Calculated properties

1. SbFeNi2O6 (space group R3), +1% isotropic strain within the (0001) plane: PBE length of lattice vector a 5.160 Å, c lattice constant 13.69 Å, density 6.169 g/cm^3, mean distance to the closest neighbouring atom 1.979 Å, minimum first-shell distance around O 1.948 Å, largest O–ligand distance in the first coordination shell 2.203 Å
2. 6H-SiC (space group P63mc), +1.2% biaxial strain in the (11-20) plane: PBEsol electron effective mass 0.49 mₑ; vs observed: unstrained SiC (6H, P63mc): electron mass 0.61 m_e
3. GaB4N5 (space group R3m), +1% isotropic strain within the (10-10) plane: PBEsol volume 7.0 A^3/atom
4. SnVS4, nanosheet, biaxial in-plane strain ε = +1.5%: HSE06 highest spin magnetic moment among all atomic sites 1.219 μB
5. In4NPSb2 (space group R3m): PBEsol formation energy 0.14 eV per atom
6. ordered SrHf0.5Zr0.5O3 (space group Amm2): PBEsol theoretical E_g^dir 3.807 eV
7. ReMoS3Se (space group P3m1), -1.5% isotropic strain within the (0001) plane: r²SCAN electronic DOS in a window of about ±0.2 eV centered on the Fermi energy 0.334 states/eV per atom
8. Ti2SnSrO6 (space group P4/mmm), in the unit cell of SrSnZr2O6: PBEsol theoretical E_g^dir 1.703 eV
9. ordered SnS1.25Se0.75 (space group P3m1), (0001) in-plane biaxial strain of +2.4%, no out-of-plane cell relaxation: PBEsol+D3(BJ) theoretical energy gap 0.56 eV; vs observed: unstrained SnS1.25Se0.75 (alloy, P-3m1): optical gap 1.71 eV (300 K, piezoreflectance)
10. 1T'-tantalum ditelluride, +2.4% isotropic strain within the (001) plane: PBE+D3(BJ) length of lattice vector a 14.84 Å, length of lattice vector b 3.692 Å, c lattice constant 9.226 Å, density 9.203 g/cm^3, mean distance to the closest neighbouring atom 2.749 Å, minimum first-shell distance around Te 2.674 Å; vs observed: TaTe2 (C2/m): a = 14.76, b = 3.63, c = 9.32 Å (X-ray diffraction at room temperature, on the paper's own axes); unstrained TaTe2 (monoclinic, C2/m): density 9.4 g/cm³ (298 K)
11. NbGaC2 (space group P6_3mc), -1.5% isotropic strain within the (11-20) plane: HSE06@PBE theoretical energy gap 0.89 eV
12. fcc titanium: PET-OMat-S (machine-learned potential) B_0 87 GPa; vs observed: Ti (P63/mmc): bulk modulus 107.7 GPa (293 K)
13. SrRb4Se2F2 (space group P4/mmm): PBEsol+D3(BJ) (remark: doubtful: it includes the strain energy of another functional's geometry) formation energy -1.60 eV per atom
14. VTaN2 (space group P3m1), at 4.5 GPa: PBEsol length of lattice vector a 3.035 Å, c lattice constant 5.716 Å, density 9.463 g/cm^3, mean distance to the closest neighbouring atom 1.884 Å, minimum first-shell distance around Ta 1.986 Å, largest Ta–ligand distance in the first coordination shell 2.096 Å
15. ordered MoTiSi1.5Ge0.5 (space group Pm): PBEsol formation energy -0.41 eV per atom
16. ordered Sc0.875Ga0.125N (space group Cmmm): PET-OMAD-S (machine-learned potential) frequency of the lowest Γ-point optical mode (negative values denote imaginary frequencies) 94.62 cm-1
17. β-pyrochlore Os2CsO6, uniaxially strained by +2% along [001]: PBE density 7.386 g/cm^3, mean distance to the closest neighbouring atom 2.073 Å, minimum first-shell distance around Cs 3.186 Å, largest Cs–ligand distance in the first coordination shell 3.267 Å, mean transverse strain ε_trans -0.534 %
18. CrWNb2N4 (space group Fmm2): PET-OMat-S (machine-learned potential) volume 10.2 A^3/atom
19. CsNaF2 (space group P4/mmm): PBEsol electron effective mass 0.52 mₑ
20. ordered Ta0.5Nb0.5AsO5 (space group Pm): PBE volume 14.0 A^3/atom
21. ordered In0.5GaAl0.5O3 (space group Cm), uniaxially strained by +3% along [010]: PBEsol largest O–ligand distance in the first coordination shell 2.211 Å, mean transverse strain ε_trans -0.816 %
22. Sc2GeSiO7 (space group Cm): PBEsol volume 11.9 A^3/atom
23. BaMgTe2O7 (space group Ama2), -3% uniaxial strain along [100]: PBE electron effective mass 1.12 mₑ
24. Sn2LaKO6 (space group P4/mmm), (110) in-plane biaxial strain of +2%, no out-of-plane cell relaxation: r²SCAN+rVV10 E_strained − E_unstrained 12.96 meV per atom, mean biaxial stress (tension positive) 7.448 GPa
25. BiCuLi2 (space group Fm-3m): HSE06 theoretical energy gap 0.00 eV
26. wurtzite ZnS (space group P63mc), -2.4% uniaxial strain along [11-20]: PBEsol+D3(BJ) hole eff. mass (directional harmonic avg.) 0.453 mₑ, E_strained − E_unstrained 3.123 meV per atom, σ (uniaxial, tension positive) -2.275 GPa; vs observed: unstrained ZnS (P63mc): hole mass 0.49 m_e (in the basal plane, top)
27. HfAlCrN3 (space group I4mm): BLYP formation energy -1.27 eV per atom
28. LiWO3 (space group R-3c): PBEsol B_0 151 GPa
29. Nb2TaP3 (space group Cc): PBEsol length of lattice vector a 4.692 Å, length of lattice vector b 14.07 Å, c lattice constant 6.110 Å, density 8.194 g/cm^3, mean distance to the closest neighbouring atom 2.515 Å, angle between the a and c axes of the conventional cell 112.6 degrees
30. Ga3AlN2As2 (space group Cm): PBEsol volume 16.2 A^3/atom
31. zinc-blende aluminum phosphide (space group F-43m), under uniaxial strain of +3% in the [001] direction, other dimensions fixed: HSE06@PBE theoretical E_g^dir 3.824 eV; vs observed: unstrained AlP (F-43m): smallest direct gap 3.55 eV (300 K)
32. MoZr2Ti2C5 (space group R3m): PBEsol length of lattice vector a 3.146 Å, c lattice constant 38.58 Å, density 6.542 g/cm^3, mean distance to the closest neighbouring atom 2.203 Å, minimum first-shell distance around Ti 2.181 Å, largest Ti–ligand distance in the first coordination shell 2.194 Å